First-principles data

CaSn2O3 (space group Pnma, orthorhombic), free-standing 2D crystal, 2 ML by HSE06+D3 -> calculated E_g (direct) 2.497 eV
MoSSe (space group Pnnm, orthorhombic), free-standing 2D crystal, 1L by LDA -> calculated E_g (direct) 1.684 eV
Lu2TiO5 (space group Cmcm, orthorhombic), (001) surface, 10.3 Å thick film by r2SCAN -> calculated E_g (direct) 3.540 eV
hexagonal tripotassium bismuthide (space group P63/mmc, hexagonal), (0001) surface, 21.7 Å thick film by PBEsol -> calculated E_g (direct) 0.241 eV
Cs2PbCl6 (space group P-3m1), (10-10) surface, 12.6 Å film by HSE06 -> calculated E_g (direct) 2.881 eV
KNaCdSnS4 (space group I-4, tetragonal) by HSE06 -> calculated E_g (direct) 3.068 eV, hole effective mass m_h* harmonically averaged over directions 0.961 m0
MgZn2SSe2 (space group P3m1, trigonal), (11-20) surface, 4.0 Å thick film by optPBE-vdW -> calculated E_g (direct) 2.514 eV
AuCoS2 (space group P63/mmc, hexagonal), (11-20) surface, 5.0 Å thick film by HSE06 -> calculated E_g (direct) 0.763 eV
cesium trifluorostannate (CsSnF3) (space group Pnma, orthorhombic), (010) surface, 4.5 Å thick film by HSE06 -> calculated E_g (direct) 5.270 eV
MgNiO3 (space group R-3, rhombohedral), (0001) surface, 9.0 Å thick film by GW (G0W0@r²SCAN) -> calculated E_g (direct) 3.469 eV
InAl2Sb3 (space group Cc, monoclinic), (010) surface, 13.3 Å thick film by HSE06 -> calculated E_g (direct) 1.665 eV
PtSnMoS6 (space group P312, trigonal), free-standing 2D crystal, 1L by HSE06 -> calculated E_g (direct) 0.696 eV
BaCaAsF, (101) film, about 8 Å thick (on the ordered crystal's own axes) by LDA -> calculated E_g (direct) 1.377 eV
BeCu2I4 (space group I-42m, tetragonal), (101) surface, 21.0 Å thick film by HISS+SOC -> calculated E_g (direct) 4.082 eV
Sr2Sb2Te (space group I4/mmm, tetragonal), (101) surface, 12.5 Å thick film by HISS -> calculated E_g (direct) 0.504 eV
BaLaCuS3 (space group P21/m, monoclinic), (010) surface, 6.1 Å thick film by HSE06 -> calculated E_g (direct) 1.964 eV
potassium biselenite (KHSeO3) (space group P-1, triclinic), (001) surface, 11.7 Å thick film by LDA -> calculated E_g (direct) 4.398 eV
Cs3RbNa2As2 (space group P3m1, trigonal), (11-20) surface, 13.5 Å thick film by r2SCAN -> calculated E_g (direct) 0.321 eV
TiPtO4 (space group I41md), (100) surface, 9.7 Å film by HSE12+SOC (remark: doubtful: the k-points may have missed a band edge, or a crossing of bands) -> calculated E_g (direct) 0.413 eV
niobium oxydibromide (NbOBr2) (space group C2, monoclinic), free-standing 2D crystal, 1L by HSE06+D3 -> calculated E_g (direct) 2.159 eV
CdHgAsBr (space group Pmma), sheet, 2 layers by r²SCAN+D3(BJ) -> calculated E_g (direct) 1.725 eV
cobalt phosphoselenide (CoPSe) (space group P213, cubic), (001) surface, 8.3 Å thick film by HSE06 -> calculated E_g (direct) 1.084 eV
GaAl4N2P3 (space group I-4m2, tetragonal), (100) surface, 7.2 Å thick film by r2SCAN -> calculated E_g (direct) 0.857 eV
CdInSbSe (space group R3m, rhombohedral), (11-20) surface, 9.0 Å thick film by HSE06 -> calculated E_g (direct) 1.733 eV
CdHg2ZnS4 (space group P3m1) by HSE06 -> calculated E_g (direct) 1.126 eV
YLuO3 (space group R-3), (10-11) surface, 9.3 Å film by GAM -> calculated E_g (direct) 2.875 eV
Cd5S2Se2Te (space group Cm, monoclinic), (010) surface, 8.6 Å thick film by r2SCAN -> calculated E_g (direct) 1.917 eV
Cs2AgRhF6 (space group Fm-3m, cubic), (110) surface, 9.3 Å thick film by HSE06 -> calculated E_g (direct) 2.887 eV
CdHgS2 (space group P-4m2, tetragonal) by SCAN+rVV10 -> calculated E_g (direct) 0.414 eV
Pb4CdS3Se2 (space group R3m, rhombohedral), (11-20) surface, 8.3 Å thick film by PBEsol -> calculated E_g (direct) 1.472 eV
anti-CdCl2-type dicesium oxide, (11-20) surface, 8.3 Å thick film by r2SCAN -> calculated E_g (direct) 1.111 eV; vs experiment: bulk Cs2O (R-3m): smallest direct gap 2.2 eV (powder, 4.2 K, optical absorption)
KBiSeTe (space group R3m, rhombohedral), (11-20) surface, 8.7 Å thick film by HSE06 -> calculated E_g (direct) 2.268 eV